Na2PbHgCl6 (R3); HSE06; atomic volume: 27 A^3/atom
AlIrMnTa (F-43m, no. 216); MACE-MPA-0 (machine-learned potential); atomic volume: 14 A^3/atom
RhNiZn2 (P4/mmm); vdW-DF3-opt2; atomic volume: 13 A^3/atom
SiO<sub>2</sub> (Ama2, no. 40); PBEsol; atomic volume: 16 A^3/atom; vs observed: SiO2 (P3221): volume = 12.56 Å³/atom (298 K, diffraction)
N3SO2F (Cc), at 1.5 GPa; HSE06+D3(BJ); atomic volume: 13 A^3/atom
Ag2B2SeTe3 (C2), +1.5% biaxial strain in the (001) plane; LDA; atomic volume: 22 A^3/atom
W<sub>3</sub>TaSi<sub>8</sub> (Pmmm, no. 47); MS-PBEl; atomic volume: 14 A^3/atom
BaZnCuSi (R3m); PET-MAD-S 1.6 (machine-learned potential); atomic volume: 22 A^3/atom
Ca<sub>2</sub>Sb<sub>2</sub>O<sub>7</sub> (P-1, no. 2); PBEsol; atomic volume: 15 A^3/atom; vs observed: Ca2Sb2O7 (Fd-3m): volume = 12.27 Å³/atom (diffraction)
AgCsF<sub>6</sub> (R-3m, no. 166), under 1.5 GPa pressure; r2SCAN; atomic volume: 17 A^3/atom
Ge<sub>2</sub>Si (P-3m1, no. 164); r2SCAN; atomic volume: 22 A^3/atom
NbAuAl2 (P4/mmm), +2% biaxial strain in the (100) plane; r2SCAN; atomic volume: 16 A^3/atom
pyrochlore Ti<sub>2</sub>Lu<sub>2</sub>O<sub>7</sub>, +0.5% uniaxial strain parallel to [001]; PET-OMAD-S+D3(BJ) (machine-learned potential); atomic volume: 11 A^3/atom
MgSc<sub>2</sub>Se<sub>4</sub> (R3m, no. 160); r2SCAN; atomic volume: 26 A^3/atom
Ta<sub>3</sub>Ge<sub>2</sub>Sn (P3m1, no. 156); LDA; atomic volume: 20 A^3/atom
Au<sub>4</sub>Ca<sub>2</sub>Ba<sub>2</sub>As<sub>3</sub>P (Cm, no. 8); r²SCAN+SOC; atomic volume: 24 A^3/atom